First-principles data

Compound & Symmetry & experiment & Theory & Result \\
\hline
K$_3$B$_6$O$_{10}$Br & R3m, #160 & - & B3LYP & E$_{form}$ -2.57 eV per atom \\
cubic scandium oxide & Ia$\bar{3}$, #206 & formation enthalpy = -1909 kJ/mol (C-type (bcc), 298.15 K) & SCAN & E$_{form}$ -3.90 eV per atom \\
zirconium nickel tin half-Heusler & - & - & rev-vdW-DF2 & elastic stiffness c33 243 GPa; elastic stiffness c44 67.9 GPa; elastic stiffness c66 67.9 GPa \\
rutile tin dioxide & P4$_2$/mnm, #136 & C33 = 449 GPa (single crystal, ultrasonic pulse superposition), C44 = 103 GPa (single crystal, ultrasonic pulse superposition), C66 = 207.4 GPa (single crystal) & optB86b-vdW & elastic stiffness c33 391 GPa; elastic stiffness c44 88.3 GPa; elastic stiffness c66 189 GPa \\